First-principles data

We ran r²SCAN on NaCa3SbO6 (R-3c) and found that its cell volume per atom is 13 Å3/atom.
When potassium hydrosulfide (R3m) is calculated with r²SCAN, the cell volume per atom is 23 Å3/atom.
When Au2Bi (Fd-3m) is calculated with r²SCAN, the cell volume per atom is 22 Å3/atom. In experiments on Au2Bi (Fd-3m), the volume is 20.87 Å³/atom (diffraction).
When TlBiTe2 (R-3m) is calculated with vdW-DF-cx, the cell volume per atom is 34 Å3/atom.
We ran r2SCAN+rVV10 on Mn3GeTe4 (R-3m) and found that its cell volume per atom is 25 Å3/atom.
We ran r2SCAN+rVV10 on Ca3H4Br2 (I4/mmm) and found that its cell volume per atom is 17 Å3/atom.
When LiZnGa (P-3m1) is calculated with r²SCAN, the cell volume per atom is 16 Å3/atom.
When CsHBr2 (C2/m) is calculated with r²SCAN, the cell volume per atom is 33 Å3/atom.
We ran r2SCAN+rVV10 on SrNiN (P4/mmm) and found that its cell volume per atom is 17 Å3/atom.
We ran r²SCAN on V3B4 (Immm) and found that its cell volume per atom is 8 Å3/atom. Measurements on it find a volume of 8.52 Å³/atom (diffraction).
When NaSrBrCl2 (P63mc) is calculated with r²SCAN, the cell volume per atom is 31 Å3/atom.
When Fe8C (I4/mmm) is calculated with r²SCAN, the cell volume per atom is 11 Å3/atom.